According to r²SCAN, MgZn2Te3 (magnesium zinc telluride) [I-4m2] has a calculated largest energy gap near the Fermi level of 2.030 eV and a calculated HOMO-LUMO gap of 2.030 eV.
According to HSE, a neutral lithium vacancy (VLi) (site 4 of 6) in lithium orthotantalate (Li3TaO4) [P2/c] (48 atoms per supercell) has a calculated largest energy gap near the Fermi level of 4.564 eV, a calculated HOMO-LUMO gap of 1.341 eV, a M_tot per cell of 1 Bohr magnetons and a maximum spin magnetic moment on a single atom of 0.393 Bohr magnetons. In the lab, undoped Li3TaO4 (alloy, Fm-3m) shows a band gap of 4.65 eV.
According to HSE, GaPb5STe5 [P1] (far pair) has a calculated largest energy gap near the Fermi level of 0.910 eV and a calculated HOMO-LUMO gap of 0.910 eV.
According to HSE, bismuth at the lead position (BiPb) (site 2 of 7) in Pb7Se3Te4 [Cm] (substituted fraction x = 1/21) (remark: doubtful: the cells may differ in a second way, such as a distortion that only some of them made, so their differences needn't come from the stated change) has a calculated largest energy gap near the Fermi level of 0.654 eV.
At the HISS level, neutral interstitial oxygen (O_i) in SrCu2B2O6 [I4/mcm] (44 atoms per supercell) (remark: not the ground state; doubtful: the moment doesn't fit the electron count, so bands are partly filled on this k-mesh) shows a calculated largest energy gap near the Fermi level of 1.681 eV, a calculated HOMO-LUMO gap of 0.000 eV, a M_tot per cell of 7 Bohr magnetons and a maximum spin magnetic moment on a single atom of 0.805 Bohr magnetons.
At the GGA-PBEsol level, selenium at the arsenic position (SeAs) (next to 3 Al and 1 Ga) in GaAl4PAs4 [Cm] (substituted fraction x = 1/20) shows a calculated largest energy gap near the Fermi level of 1.334 eV and a calculated HOMO-LUMO gap of 0.000 eV.
According to LDA, S substituting for Cl in Sn2F3Cl [P213] (1 in 4) has a calculated largest energy gap near the Fermi level of 2.743 eV and a calculated HOMO-LUMO gap of 0.000 eV.
According to DD-RSH-CAM, bismuth at the arsenic position (BiAs) (next to 1 Al and 3 Ga) in Ga5Al3As8 (gallium aluminum arsenide) [P-4m2] (substituted fraction x = 1/32) has a calculated largest energy gap near the Fermi level of 1.722 eV and a calculated HOMO-LUMO gap of 1.722 eV.
At the HSE level, neutral interstitial zinc (Zn_i) in CdZn5Te6 (cadmium zinc telluride) [P3m1] (36 atoms per supercell) shows a calculated largest energy gap near the Fermi level of 1.238 eV and a calculated HOMO-LUMO gap of 1.238 eV.
According to WC, BiAlB2O6 [C2] has a calculated largest energy gap near the Fermi level of 4.116 eV and a calculated HOMO-LUMO gap of 4.116 eV.
At the HSE level, neutral lithium at an interstitial site (Li_i) in Mn2VPO7 [Cm] (33 atoms per supercell) shows a calculated largest energy gap near the Fermi level of 2.235 eV, a calculated HOMO-LUMO gap of 2.235 eV, a M_tot per cell of 31 Bohr magnetons and a maximum spin magnetic moment on a single atom of 4.396 Bohr magnetons.
At the DSH level, tungsten at the aluminum position (WAl) in aluminum antimonide (AlSb) [F-43m] (substituted fraction x = 1/27) (remark: doubtful) shows a calculated largest energy gap near the Fermi level of 0.931 eV and a calculated HOMO-LUMO gap of 0.931 eV. Experimentally, undoped AlSb (zincblende, F-43m) has a band gap of 1.6 eV (0 K).
According to r2SCAN-L, a neutral Cu interstitial in CdHgZn2Te4 [Amm2] (32-atom cell) has a calculated largest energy gap near the Fermi level of 0.577 eV and a calculated HOMO-LUMO gap of 0.000 eV.
According to ωB97X, neutral antisite gallium on the boron sublattice (GaB) (site 1 of 3) in GaAl4B3N8 [Cm] (32 atoms per supercell) has a calculated largest energy gap near the Fermi level of 11.06 eV and a calculated HOMO-LUMO gap of 11.06 eV.
At the r2SCAN+rVV10 level, palladium at the platinum position (PdPt) in PtN2O2 [R-3m] (substituted fraction x = 1/7) shows a calculated largest energy gap near the Fermi level of 1.458 eV and a calculated HOMO-LUMO gap of 1.458 eV.
According to DSH, silver at the gold position (AgAu) in Rb-Au-Sn compound Rb3AuSn4 [Pmmn] (substituted fraction x = 1/4) has a calculated largest energy gap near the Fermi level of 1.156 eV and a calculated HOMO-LUMO gap of 1.156 eV.
At the HSE12s+SOC level, P substituting for As in In2Ga5As2Sb5 [Imm2] (1 in 4) shows a calculated largest energy gap near the Fermi level of 0.223 eV and a calculated HOMO-LUMO gap of 0.223 eV.
According to r2SCAN+rVV10, tellurium at the sulfur position (TeS) (site 2 of 3) in Sn4Ge4S3Se5 [Pm] (substituted fraction x = 1/6) has a calculated largest energy gap near the Fermi level of 1.046 eV and a calculated HOMO-LUMO gap of 1.046 eV.
At the DD-r2SCANH level, a neutral gallium vacancy (VGa) (next to 1 N) in Ga3NP2 [Imm2] (30 atoms per supercell) (remark: doubtful: the k-mesh, or the interpolation on it, may be too coarse) shows a calculated largest energy gap near the Fermi level of 0.261 eV and a calculated HOMO-LUMO gap of 0.261 eV.
According to N12, cobalt at the silicon position (CoSi) in chalcopyrite magnesium silicon arsenide (substituted fraction x = 1/10) (remark: doubtful) has a calculated largest energy gap near the Fermi level of 0.232 eV. As measured, undoped MgSiAs2 (I-42d) has a band gap of 1.83 eV.
According to HSE, bismuth at the antimony position (BiSb) (8-fold site) in RbSb (rubidium antimonide) [P21/c] (substituted fraction x = 1/16) has a calculated largest energy gap near the Fermi level of 1.133 eV and a calculated HOMO-LUMO gap of 1.133 eV. In the lab, undoped RbSb (phase not stated) shows a band gap of 0.88 eV.
At the DD-r2SCANH level, a neutral cadmium vacancy (VCd) (site 2 of 2) in MgCd2Zn4O7 (magnesium cadmium zinc oxide) [Cm] (42 atoms per supercell) shows a calculated largest energy gap near the Fermi level of 2.367 eV, a calculated HOMO-LUMO gap of 0.000 eV, a M_tot per cell of 2 Bohr magnetons and a maximum spin magnetic moment on a single atom of 0.134 Bohr magnetons.
According to HSE, zinc at the thallium position (ZnTl) (4-fold site) in Tl4ZrS4 (thallium zirconium sulfide) [C2/m] (substituted fraction x = 1/12) (remark: doubtful: the k-mesh, or the interpolation on it, may be too coarse) has a calculated largest energy gap near the Fermi level of 1.554 eV, a calculated HOMO-LUMO gap of 0.035 eV, a M_tot per cell of 1 Bohr magnetons and a maximum spin magnetic moment on a single atom of 0.129 Bohr magnetons.
According to HSE, carbon at the oxygen position (CO) (next to 1 Al and 1 Si) in sillimanite (Al2SiO5) [Pnma] (substituted fraction x = 1/20) has a calculated largest energy gap near the Fermi level of 3.230 eV, a calculated HOMO-LUMO gap of 3.230 eV, a M_tot per cell of 2 Bohr magnetons and a maximum spin magnetic moment on a single atom of 0.954 Bohr magnetons. Experimentally, undoped Al2SiO5 (Pnma) has a band gap of 9.1 eV (single crystal, XPS valence edge plus core-level electron energy loss onset).